Simulation summary

* C18H18Cl2N2O2 [P-1]: DFT-HSE06 calculated bandgap energy 3.77 eV
* BaKS4V [P2_1/m]: r2SCAN+rVV10 average net Bader charge per K atom 0.85 e, average net Bader charge per Ba atom 1.49 e, average net Bader charge per V atom 1.60 e, average net Bader charge per S atom -0.98 e
* yttrium platinum antimonide (YPtSb) [Pnma]: DFT-HSE06 calculated bandgap energy 0.00 eV [experiment: YPtSb (F-43m): band gap = 0.16 eV (high-temperature resistivity)]
* C32H16CuF12N8Sb2 [P-1]: r2SCAN+rVV10 heat of formation -0.47 eV atom⁻¹
* Y8Ge3PSe4 [R-3m]: DFT-r2SCAN mean ε2 over 800–2500 nm (interband only, no Drude term) 5.4
* S4TaTl3 [I-43m]: r2SCAN+rVV10 energy separation between the two highest valence bands 0.17 eV
* Li5NBr2 [Immm]: DFT-r2SCAN N 2p orbital occupancy per atom 5.0, VBM-referenced center of mass of the occupied N 2p partial DOS -0.23 eV, Br 4p orbital occupancy per atom 5.7, VBM-referenced center of mass of the occupied Br 4p partial DOS -3.78 eV
* AlNi2Pt [I-4m2]: DFT-r2SCAN total DOS at the Fermi energy calculated with SOC 1.09 per eV per atom, SOC-corrected cohesive energy 5.01 eV atom⁻¹
* Br5K2Pr [Pnma]: r2SCAN+rVV10 CBM effective mass 2.60 m0
* HgO5RuSr [P6_3/m]: DFT-r2SCAN electron DOS mass mde 14 m0, effective density of states for electrons at T = 300 K 1.3e+21 per cm³, E(next same-spin CB) − E(lowest CB) 0.00 eV, valence-band density-of-states effective mass 12 m0, VB effective density of states at 300 K 9.9e+20 per cm³, valence-band separation Ev1 − Ev2 within the VBM spin channel 0.00 eV
* IrTa4 [I4/m]: DFT-r2SCAN absorption cross section per particle volume (C_abs/V) for a small sphere immersed in water, 400 to 700 nm 12 μm²/μm³, absorption cross section per particle volume (C_abs/V) for a small sphere immersed in water, 700 to 1350 nm 3.7 μm²/μm³
* IrNiZr4 [I422]: DFT-r2SCAN (remark: metallic, and in good metals electrons carry most of the heat) K/G 5.11, longitudinal sound velocity 4.35 km s⁻¹, transverse wave speed cT 1.71 km s⁻¹, mean sound velocity vm 1.94 km s⁻¹, θD 216 K, κ_min 0.60 W/m·K